Computed values

## Sr$_{4}$ZrPb$_{3}$O$_{12}$ (P-1, No. 2)
r2SCAN meta-GGA results
total (electronic + ionic) dielectric constant: 23.0

## rhombohedral MoS$_{2}$
rev-vdW-DF2 results
minimum optical phonon frequency ω$_{min}$ at the Γ point (imaginary modes negative): 281.1 1/cm

## InGa$_{7}$Se$_{6}$S$_{2}$ (P3m1, No. 156), 1 GPa
DD-r2SCANH results
calculated direct gap E$_{g}$,dir: 2.082 eV

## wurtzite BP, +0.8% [0001] uniaxial strain
DFT-LDA results
mean atomic volume: 11.4 Å^3/atom
measured: unstrained BP (F-43m): volume 11.77 Å³/atom (diffraction)